At the PBEsol level, monoclinic SnGe$_{2}$O$_{6}$ in C2 (under biaxial strain of -1% in the (010) plane) shows an a-axis length of 9.005 Å, a b of 4.966 Å, a cell parameter along the c axis of 5.821 Å, a ρ$_{calc}$ of 4.592 g/cc, a distance from O to its farthest first-shell neighbor of 1.950 Å and an out-of-plane strain normal to (010) of 0.600 %.

According to PBEsol, Cu2CoSnSe4 in Fmm2 (+3% uniaxial strain along [001], other dimensions held) has a calculated E$_{gap}$ of 0.00 eV.

According to r²SCAN, tetragonal MnPtAs in P4$_{2}$/mmc (with the lattice vectors of MnPtSb) has a magnetic moment of 1.58 μB/atom.

At the revPBE level, rhombohedral Cd$_{3}$InAlO$_{6}$ in R3m (with the lattice vectors of Zn$_{3}$InAlO$_{6}$) shows a CBM effective mass of 0.18 mₑ.

According to rev-vdW-DF2, trigonal VSn$_{2}$S$_{6}$ in P$\bar{3}$m1 (ε_[0001] = -1.5%, uniaxial) has a volume of 20.9 Å³ per atom.

At the MACE-MPA-0 (machine-learned potential) level, a freestanding sheet of ReSeTe shows a lowest zone-center optical phonon frequency (negative if imaginary) of 108.0 cm⁻¹.

According to PET-OMat-S (machine-learned potential), InGaAl2N4 in P-42m has a heat of formation of -0.79 eV per atom.

According to PBE+D3(BJ), WSTe in P63mc has a ρ$_{calc}$ of 9.364 g/cc, a mean distance to the closest neighbouring atom of 2.520 Å, an a-axis length of 3.314 Å, a cell parameter along the c axis of 12.81 Å and an average W-site bond length (6 nearest neighbors) of 2.569 Å.

According to PBEsol, tetragonal Rh$_{2}$Ni$_{3}$Al$_{10}$ in P4/mmm (under biaxial strain of +1.5% in the (001) plane) has an a-axis length of 4.232 Å, a cell parameter along the c axis of 13.36 Å, a ρ$_{calc}$ of 4.524 g/cc, a mean distance to the closest neighbouring atom of 2.492 Å, a min. Ni–1NN distance of 2.467 Å and a distance from Ni to its farthest first-shell neighbor of 2.688 Å.

According to revPBE, rock-salt ScN has a volume of 11.7 Å³ per atom. Measurements on it find a volume of 10.94 Å³/atom (diffraction).

According to PBE, orthorhombic Na$_{3}$BiO$_{4}$ in Cmmm (under biaxial strain of -2.4% in the (001) plane) has a volume of 13.3 Å³ per atom. In experiments on unstrained Na3BiO4 (P2/c), the volume is 13.08 Å³/atom (diffraction).

According to SevenNet-l3i5 (machine-learned potential), cubic Ti$_{3}$Sn in Pm$\bar{3}$m (ε_[001] = +1.5%, uniaxial) has a volume of 18.1 Å³ per atom.